Simulation summary

1. silver metaniobate (space group R-3, no. 148): r²SCAN theoretical band gap E_g 2.6 eV [measured: AgNbO3 (phase not stated): band gap 2.86 eV]
2. TiMoC2 (space group Pmm2, no. 25): PBEsol theoretical band gap E_g 0.0 eV
3. AgHgAsS3 (space group Cc), -4.5% biaxial strain in the (001) plane, other dimensions held: PBEsol theoretical band gap E_g 0.9 eV [measured: unstrained AgHgAsS3 (Cc): optical gap 1.9 eV (at an unstated temperature)]
4. BeLa2Sb2Te (space group P-6m2, no. 187), at 1.5 GPa: PBE theoretical band gap E_g 0.5 eV